Simulation summary

With r2SCAN+rVV10, we obtain for monoclinic In4Te7Se3 [Pm] a bulk modulus of 23 GPa. Calculations on orthorhombic LaV2B6 [Immm] (compare: mixture) with BEEF-vdW yield a formation energy in BEEF-vdW of -0.646 eV per atom, a spread of the formation energy over BEEF-vdW's ensemble of 0.080 eV per atom, a spread of the energy above the mixture of its competing phases of 22 meV per atom and a share of the ensemble in which it lies below the mixture of its competing phases of 2 %. Calculations on orthorhombic Ca2Pb [Pnma] (temperature: 600, bands: hse06, carriers: electrons, doping: 19) with AMSET without the carriers' screening of phonons (r2SCAN's bands fitted to HSE06's, with spin-orbit coupling) yield a mobility of electrons at 600 K by AMSET of 50 cm²/(V s), a mobility of electrons at 600 K by AMSET along the second-best axis of 48 cm²/(V s), a share of polar phonons in the pure crystal's scattering of electrons at 600 K of 93 %, a rate at which polar phonons scatter electrons in the pure crystal at 600 K of 78.5 per ps, a mobility with 10¹⁹ electrons per cm³ at 600 K by AMSET of 46 cm²/(V s) and a conductivity with 10¹⁹ electrons per cm³ at 600 K by AMSET of 85 S/cm. Calculations on orthorhombic TiTaO4 [Cmmm] with r2SCAN+rVV10 yield a net moment of 0.15 μB per atom. With GGA-PBEsol, we obtain for CaSc2Se3 [Immm] a shear modulus of 45 GPa and a Young's modulus of 112 GPa. With r²SCAN, we obtain for Zn3AlSe4 [P-43m] a contrast of the reflectance between polarisations at 633 nm of 0 points, a mean ε2 of the transitions between bands from 800 to 2500 nm of 1.8, a mean absorption of a small sphere in water from 700 to 1350 nm of 26.7 μm² per μm³ and a mean absorption of a small sphere in water from 400 to 700 nm of 3.0 μm² per μm³. Calculations on hexagonal Y2CF2 [P63mc] with HSE yield a calculated least direct gap of 1.92 eV. Calculations on tetragonal Si(SeO3)2 (120) [P42/m] with r2SCAN+rVV10 yield a surface energy of 0.11 J/m². In experiments on B2O3 (amorphous), the thermal conductivity is 0.58 W/(m K) (300 K). Calculations on orthorhombic B2O3 [Imm2] (temperature: 300) with Boltzmann equation in r2SCAN yield a mean lattice thermal conductivity in r2SCAN at 300 K of 140.4 W/(m K), a lattice thermal conductivity in its worst direction at 300 K by the Boltzmann equation in r2SCAN of 100.52 W/(m K), a ratio of the best direction's lattice thermal conductivity to the worst's at 300 K by the Boltzmann equation in r2SCAN of 1.98, a mean width of the phonons, as a share of their frequency, at 300 K by the Boltzmann equation in r2SCAN of 0.38 % and a share of the lattice thermal conductivity that is tunnelling between modes at 300 K by the Boltzmann equation in r2SCAN of 0.20 %. With r²SCAN, we obtain for cubic CoCu3Be4 [Im-3m] a bulk modulus of 160 GPa. Experimentally, CoAsS (Pca21) has a volume of 14.49 Å³/atom (diffraction). With r²SCAN, we obtain for CoAsS [Pmn21] a volume of 14.7 Å³ per atom. Calculations on rhombohedral LiGaTi2O6 [R3] with r2SCANh yield a calculated least direct gap of 4.79 eV, a calculated band gap with spin-orbit coupling of 4.57 eV, a density of 4.54 g/cm³ and an energy above competing phases of 41 meV/atom. As measured, Mg2Si (Fm-3m) has a volume of 21.34 Å³/atom (diffraction). With r²SCAN, we obtain for rhombohedral Mg2Si [R-3] a volume of 24.2 Å³ per atom. With r²SCAN, we obtain for monoclinic Os8Al4Ge3Si6 [C2/c] a calculated band gap of 0.86 eV. Calculations on monoclinic TlPb2InSe4 [C2/m] with r²SCAN yield a static permittivity of 40.8. With HSE, we obtain for triclinic CuGaGeSiAs2P2 [P1] a calculated band gap of 1.01 eV. Calculations on cubic Sc2TcAl [Fm-3m] with r2SCAN, with independent particles yield a film's extinction coefficient k at 365 nm of 3.22 and a film's refractive index n at 365 nm of 3.20. Calculations on trigonal Mg3P2 [P-3m1] with HSE yield a net moment of 0.00 μB per atom. Calculations on orthorhombic Li5Zn2Ni3In5O15 [Imm2] with a learned potential, at 300 K with vibrations, on a structure that the potential relaxed and DFT didn't yield a volume at 300 K with vibrations by a learned potential of 10.21 Å³ per atom. Calculations on monoclinic SrLaZrTaO4N2 [P21] (gap: HSE06, wavelength: 775, thickness: 500) with r2SCAN with independent particles and HSE06's gap, at long wavelengths yield a long-wave refractive index by independent particles of 2.35 and a long-wave birefringence by independent particles of 0.054. With HSE, we obtain for GdB3O6 [P-1] a static permittivity of 6.7. Calculations on triclinic K4ZnSeS2 [P-1] with HSE yield a net moment of 0.00 μB per atom. Calculations on orthorhombic RaZrS3 [Pnma] with r2SCAN+rVV10 yield a volume of 25.5 Å³ per atom. Calculations on Sc2WB6 [R-3m] with r²SCAN yield a volume of 9.2 Å³ per atom.